tetragonal Co₂NiW in P4/mmm / DFT-r2SCAN (remark: without LO-TO splitting) / highest zone-center phonon frequency: 257 cm⁻¹
cubic Cr₄NbTi in F4̄3m / DFT-PBEsol (remark: without LO-TO splitting) / highest zone-center phonon frequency: 427 cm⁻¹
rhombohedral AsB₂Na₆P₃ in R3 / DFT-PBEsol (remark: without LO-TO splitting) / highest zone-center phonon frequency: 1082 cm⁻¹
rhombohedral KNbO₃ in R3m / DFT-PBEsol (remark: without LO-TO splitting) / highest zone-center phonon frequency: 568 cm⁻¹ [experiment: highest zone-centre phonon = 600 cm⁻¹ (A1(TO) frequency)]
CaCdO2 in P3121 / DFT-PBEsol (remark: without LO-TO splitting) / highest zone-center phonon frequency: 508 cm⁻¹
CsVCl6 in C2/m / DFT-r2SCAN (remark: without LO-TO splitting) / highest zone-center phonon frequency: 347 cm⁻¹
PbRuF6 in R-3 / DFT-PBEsol (remark: without LO-TO splitting) / highest zone-center phonon frequency: 586 cm⁻¹
orthorhombic Cu₃S₂TaTe₂ in Cmm2, P = 2 GPa / DFT-PBEsol (remark: without LO-TO splitting) / highest zone-center phonon frequency: 402 cm⁻¹
orthorhombic O₂Ti₃VZr₂ in Imm2, [010] axis strained uniaxially by -3.6% / DFT-r2SCAN (remark: without LO-TO splitting) / highest zone-center phonon frequency: 551 cm⁻¹
B2 CoFe in Pm-3m, +1.2% biaxial strain in the (110) plane / DFT-r2SCAN (remark: without LO-TO splitting) / highest zone-center phonon frequency: 280 cm⁻¹
orthorhombic Al₃Ca₂ in Immm / DFT-HSE06 (remark: without LO-TO splitting) / highest zone-center phonon frequency: 352 cm⁻¹
cubic CoCu₄Ta in F4̄3m, with the lattice vectors of TaIrCu₄ / DFT-PBEsol (remark: without LO-TO splitting) / highest zone-center phonon frequency: 402 cm⁻¹
orthorhombic AcAg₂BS₄ in I222, [100] axis strained uniaxially by -3.6% / PET-OMat-S (machine-learned potential) (remark: without LO-TO splitting) / highest zone-center phonon frequency: 624 cm⁻¹
LaAuZnAs2 in P3m1 / DFT-HSE06 (remark: without LO-TO splitting) / highest zone-center phonon frequency: 186 cm⁻¹
monoclinic AgCu₃Ir in Cm, under biaxial strain of +3.6% in the (001) plane, other dimensions fixed / PET-OMAD-S (machine-learned potential) (remark: without LO-TO splitting) / highest zone-center phonon frequency: 222 cm⁻¹
monoclinic Hg₂STe₃Zn₂ in Pm, P = 2 GPa / SOGGA (remark: without LO-TO splitting) / highest zone-center phonon frequency: 264 cm⁻¹
orthorhombic N₄Sn₃ in Pnma, with the lattice vectors of Zr₃N₄ / DFT-r2SCAN (remark: without LO-TO splitting) / highest zone-center phonon frequency: 735 cm⁻¹
rhombohedral Cl₃NaNi in R3̄ / DFT-PBEsol (remark: without LO-TO splitting) / highest zone-center phonon frequency: 271 cm⁻¹
orthorhombic O₂Pb in Pnnm, P = 4.5 GPa / MACE-MPA-0 (machine-learned potential) (remark: without LO-TO splitting) / highest zone-center phonon frequency: 622 cm⁻¹ [experiment: O2Pb (P42/mnm) at ambient pressure: highest zone-centre phonon = 653 cm⁻¹ (Raman)]
cubic Pd₇V in Fm3̄m / DFT-PBEsol (remark: without LO-TO splitting) / highest zone-center phonon frequency: 244 cm⁻¹
orthorhombic Al₂GaInNSb₃ in Amm2 / vdW-DF2 (remark: without LO-TO splitting) / highest zone-center phonon frequency: 864 cm⁻¹
cubic Ru₂SiZr in Fm3̄m, P = 1.5 GPa / DFT-PBEsol (remark: without LO-TO splitting) / highest zone-center phonon frequency: 263 cm⁻¹
tetragonal AgGaHg₂S₄ in I4̄2m / PET-OMat-S (machine-learned potential) (remark: without LO-TO splitting) / highest zone-center phonon frequency: 308 cm⁻¹
rhombohedral CdMgS₄Zn₂ in R3m, -3.6% uniaxial deformation along [112̄0], cell otherwise fixed / DFT-PBEsol (remark: without LO-TO splitting) / highest zone-center phonon frequency: 397 cm⁻¹